First-principles data

PBEsol run on argentic oxide (P42/mmc, No. 131) finished: density of states within about 0.2 eV of the Fermi level = 0.439 states/eV per atom, mean Fermi velocity = 3.613 10⁵ m/s, shear modulus (Hill average) = 10.45 GPa, Young's modulus (Hill average) = 30.49 GPa, elastic constant C11 = 143.7 GPa, elastic constant C12 = 86.92 GPa
PBEsol run on CuTe2Br, freestanding sheet (remark: without LO-TO splitting) finished: top optical phonon = 189 cm-1
PBEsol run on YScTa2O8 (P2), +1.6% uniaxial strain along [010], other dimensions held (remark: doubtful) finished: hole mass (harmonic mean over directions) = 2.961 m_e
LDA run on SnPb3CGe3 (Cm, No. 8) (remark: doubtful: it includes the strain energy of another functional's geometry) finished: energy of formation = 0.56 eV/atom
PBE run on columbium carbide (P-6m2, No. 187) (remark: doubtful: it includes the strain energy of another functional's geometry) finished: energy of formation = -0.19 eV/atom; vs observed: NbC (cubic, Fm-3m): formation enthalpy -138.1 kJ/mol (298 K)
LDA run on Zr6MnTe2 (P-62m, No. 189) finished: net moment = 0.16 μB/atom
PBE run on B2 iron monoaluminide finished: net moment = 0.37 μB/atom
GFN1-xTB (tight binding) run on RuCo2NiSi8 (P2/m), -2.4% biaxial strain in the (100) plane finished: energy relative to the unstrained cell = 4.622 meV/atom, mean in-plane stress, positive in tension = -0.791 GPa
PBE run on TaCrN2 (P-6m2, No. 187) finished: energy of formation = -0.68 eV/atom
LDA run on CdAg2Sn (Fm-3m, No. 225), keeping the ZnAg2Sn lattice finished: density of states within about 0.2 eV of the Fermi level = 0.309 states/eV per atom, mean Fermi velocity = 10.38 10⁵ m/s
vdW-DF run on BaPbZr2O6 (Pmm2, No. 25), +3% biaxial (001) strain at constant perpendicular cell length (remark: doubtful) finished: mean electron mass = 0.74 m_e
SevenNet-0 (machine-learned potential) run on ordered In0.5Al0.5Sn2As (P-6m2, No. 187) finished: bulk modulus = 34 GPa
HSE06@PBE run on ordered WS0.75Se1.25 (P3m1, No. 156) finished: theoretical band gap = 1.16 eV
r²SCAN+D3(BJ) run on HfPtSe4 (P2/m, No. 10) finished: theoretical smallest direct gap = 0.767 eV
PBEsol run on Si2GeO6 (C222, No. 21), (100)-plane biaxial strain: -1.2% finished: volume = 14.7 Å³/atom
PET-MAD-S 1.6 (machine-learned potential) run on T2-Mo5B2Si, at p = 2.5 GPa finished: volume = 12.5 Å³/atom; vs observed: Mo5B2Si (I4/mcm) at ambient pressure: volume 12.46 Å³/atom (diffraction)
LDA run on Ga2NP (P-6m2, No. 187), keeping the Al2NP lattice (remark: doubtful) finished: density of states within about 0.2 eV of the Fermi level = 0.085 states/eV per atom
PBE run on TiTaRu2 (P4/mmm, No. 123), uniaxially strained by -1% along [001] finished: lattice constant a = 3.126 Å, lattice constant c = 6.247 Å, density = 11.73 g/cm³, mean distance to the nearest neighbour = 2.693 Å, shortest distance from Ru to its first shell of neighbours = 2.680 Å, longest distance from Ru to its first shell of neighbours = 3.214 Å
PBE run on BaSrIn2O5 (Cc, No. 9), uniaxially strained by +1.5% along [100] finished: energy relative to the unstrained cell = 0.972 meV/atom, uniaxial stress, positive in tension = 1.247 GPa
PBE run on Ca3Zn6As3BiP2 (P31m, No. 157), uniaxially strained by +0.8% along [11-20] finished: mean transverse strain = -0.185 %
MACE-MPA-0 (machine-learned potential) run on ordered NiSi0.25Ge0.75 (Pm, No. 6) finished: volume = 13.3 Å³/atom
r2SCAN run on InAlO3 (P63/mmc, No. 194), +1.5% biaxial (0001) strain at constant perpendicular cell length finished: hole mass (harmonic mean over directions) = 1.443 m_e, energy relative to the unstrained cell = 6.518 meV/atom, mean in-plane stress, positive in tension = 6.609 GPa
MACE-MPA-0 (machine-learned potential) run on Ni2PI (P3m1) (remark: doubtful: it relaxed to a cell whose proportions differ from the given one's by over 8%) finished: bulk modulus = 24 GPa
PBEsol run on GeO, sheet finished: theoretical band gap = 2.99 eV